Calculated properties

According to r2SCAN, BiCa3CoO6 (R-3c) has a net moment of 0.00 μB/atom. At the WC level, MoNb3O8 (Cmmm) ((100) biaxial strain, ε = -3%) shows a net moment of 0.16 μB/atom. According to PBEsol, CrN3TiW (P-3m1) has a net moment of 0.32 μB/atom. According to PBE, FeCl2 (P42/mnm) (-0.8% biaxial strain in the (001) plane) (remark: not the ground state) has a net moment of 1.33 μB/atom. Measurements on unstrained FeCl2 (R-3m) find a saturation moment per atom of 1.467 μB (single crystal, in a saturating field, 4.2 K, saturation magnetisation above the metamagnetic transition).